Task: estimate the PBEsol result for MnCr2Se4 (space group P-1).
Answer: lattice constant a 3.572 Å, lattice constant b 6.234 Å, lattice constant c 6.783 Å, density 6.095 g/cm³, mean distance to the nearest neighbour 2.495 Å and shortest distance from Mn to its first shell of neighbours 2.552 Å

Q: What does PBEsol give for Ag2CdZn3AlGaS8 (space group P1)?
A: The lattice constant a is 6.371 Å, the lattice constant b is 6.642 Å, the lattice constant c is 7.812 Å, the density is 4.408 g/cm³ and the mean distance to the nearest neighbour is 2.321 Å.

Q: What does r2SCAN give for CaO2 (space group #33) (-3% biaxial strain in the (001) plane)?
A: The lattice constant a is 6.825 Å, the lattice constant b is 3.473 Å, the lattice constant c is 6.083 Å, the density is 3.320 g/cm³, the mean distance to the nearest neighbour is 1.774 Å and the shortest distance from Ca to its first shell of neighbours is 2.338 Å.
As measured, CaO2 (Pna21) has a = 7.103, b = 3.594, c = 5.926 Å (synchrotron powder X-ray diffraction, on the paper's own axes). As measured, unstrained CaO2 (I4/mmm) has a density of 3.23 g/cm³.

Task: estimate the r2SCAN result for Y3ZrO (space group #221).
Answer: lattice constant a 4.843 Å, density 5.465 g/cm³ and mean distance to the nearest neighbour 2.622 Å

Q: What does r2SCAN give for Mg2CdZnO4 (space group #166) (at 5 GPa)?
A: The lattice constant a is 3.039 Å, the lattice constant c is 30.17 Å, the density is 5.995 g/cm³, the mean distance to the nearest neighbour is 2.127 Å, the shortest distance from Zn to its first shell of neighbours is 2.141 Å and the longest distance from Zn to its first shell of neighbours is 2.141 Å.

Q: What does r2SCAN give for MgHg4STe4 (space group #44)?
A: The lattice constant a is 4.547 Å, the lattice constant b is 4.568 Å, the lattice constant c is 31.58 Å, the density is 6.933 g/cm³ and the mean distance to the nearest neighbour is 2.741 Å.

Q: What does r2SCAN give for Cu3CdZn2O6 (space group #156)?
A: The lattice constant a is 3.236 Å, the lattice constant c is 16.14 Å, the density is 6.009 g/cm³ and the mean distance to the nearest neighbour is 1.967 Å.

Task: estimate the r²SCAN+rVV10 result for Ge2Se3 (space group #166).
Answer: lattice constant a 3.729 Å, lattice constant c 27.55 Å, density 5.737 g/cm³ and mean distance to the nearest neighbour 2.603 Å

Task: estimate the r2SCAN result for Tl2PtCl6 (space group Fm-3m).
Answer: lattice constant a 9.825 Å, density 5.719 g/cm³ and mean distance to the nearest neighbour 2.585 Å
Measurements on Tl2PtCl6 (Fm-3m) find a = 9.78 Å (K2PtCl6 type (J1_1)) and a density of 5.76 g/cm³ (290 K).

Task: estimate the HSE06 result for In4AlP4Sb (space group Imm2).
Answer: lattice constant a 4.197 Å, lattice constant b 4.198 Å, lattice constant c 29.70 Å, density 4.645 g/cm³, mean distance to the nearest neighbour 2.542 Å and shortest distance from P to its first shell of neighbours 2.430 Å

Q: What does HSE06 give for MgBe2N2 (space group #164)?
A: The lattice constant a is 2.931 Å, the lattice constant c is 5.050 Å, the density is 3.108 g/cm³ and the mean distance to the nearest neighbour is 1.846 Å.
Experimentally, it has a = 2.955, c = 5.088 Å (diffraction).

Task: estimate the r2SCAN result for SnGe5Si2 (space group Cmm2).
Answer: lattice constant a 8.091 Å, lattice constant b 8.110 Å, lattice constant c 5.728 Å, density 4.754 g/cm³ and mean distance to the nearest neighbour 2.458 Å

Task: estimate the HSE06 result for RbCuC2 (space group #131).
Answer: lattice constant a 4.937 Å, density 2.772 g/cm³, mean distance to the nearest neighbour 1.911 Å and mean distance from Cu to its 2 nearest neighbours 1.848 Å
Measurements on it find a = 4.918 Å (X-ray powder diffraction).

Task: estimate the r2SCAN result for K2AgAuTe2 (space group P-6m2).
Answer: lattice constant a 4.748 Å, lattice constant c 9.709 Å, density 5.591 g/cm³ and mean distance to the nearest neighbour 3.048 Å

Task: estimate the r2SCAN result for B1 CdS (+1% biaxial strain in the (111) plane).
Answer: lattice constant a 5.480 Å, density 5.832 g/cm³, mean distance to the nearest neighbour 2.740 Å, shortest distance from S to its first shell of neighbours 2.740 Å, longest distance from S to its first shell of neighbours 2.740 Å and strain normal to the (111) plane -0.881 %
In the lab, unstrained CdS (Fm-3m) shows a = 5.464 Å (powder). In the lab, unstrained CdS (wurtzite, zincblende) shows a density of 4.82 g/cm³ (300 K).

Q: What does r2SCAN give for W5Mo4 (space group #139) (at 2.5 GPa)?
A: The lattice constant a is 9.455 Å, the lattice constant c is 3.153 Å, the density is 15.35 g/cm³, the mean distance to the nearest neighbour is 2.728 Å, the shortest distance from Mo to its first shell of neighbours is 2.728 Å and the longest distance from Mo to its first shell of neighbours is 2.731 Å.